ScGaTi2NbSbO12 in Cmm2, spin polarisation off | r²SCAN | calculated band gap: 2.29 eV
GeAs2Se3 in P4_12_12 | HSE | calculated band gap: 1.66 eV
LiHoS2 in R-3m | r²SCAN+rVV10 (remark: 4f levels left out) | calculated band gap: 2.30 eV
Si3H4 in I-42d | r²SCAN | calculated band gap: 3.66 eV
La8GeSb5 in I-4 | r²SCAN+rVV10 | calculated band gap: 0.00 eV
Sr(NO3)2 in Pa-3 | HSE | calculated band gap: 5.98 eV
CsBeBr3 in R3m | GW (G0W0@r²SCAN) | calculated band gap: 7.16 eV
Li2MgSc4Ge2Si6O24 in P-1 | r²SCAN | calculated band gap: 5.09 eV
BaYInWO6 in R3m | r²SCAN | calculated band gap: 1.48 eV
KBaSnNbO6 in F-43m | DD-r²SCANH with spin-orbit coupling | calculated band gap: 5.74 eV
Hg2Ge2AsP3 in C2 | r²SCAN | calculated band gap: 0.09 eV
NaBa2GaSe4 in Pnma | r²SCAN | calculated band gap: 2.68 eV
RbK3Hg4Sb4Te10Se2 in Pm | G0W0 with spin-orbit coupling | calculated band gap: 1.58 eV
AgTaO3 in R-3c | G0W0 with spin-orbit coupling | calculated band gap: 3.59 eV
NaNbO3 in Pc | GGA-PBEsol | calculated band gap: 2.58 eV [experimental value: NaNbO3 (perovskite, Pbcm): band gap = 3.3 eV]
Ti3W in Fm-3m | r²SCAN | calculated band gap: 0.00 eV
Ti8Ir5Ag3Sn6As2 in I-43m | HSEsol | calculated band gap: 0.88 eV
BaC2O5 in Pc | HSE | calculated band gap: 7.17 eV
ZrTiRu2Rh2Al2 in R-3m | HSE | calculated band gap: 0.00 eV
BaMgBiH in P4/nmm | HSE | calculated band gap: 1.20 eV
Tl4CdNb2O8 in C2 | HSE | calculated band gap: 3.62 eV
BiBO3 in R-3c | HSE | calculated band gap: 3.73 eV
Pt3AlO6 in P21/m | r²SCAN | calculated band gap: 0.00 eV
WSeS in P6_3mc | HSE06+D3 | calculated band gap: 1.19 eV [experimental value: WSeS (P3m1): optical gap = 1.9 eV (film, 1 layer, 0 K, photoluminescence)]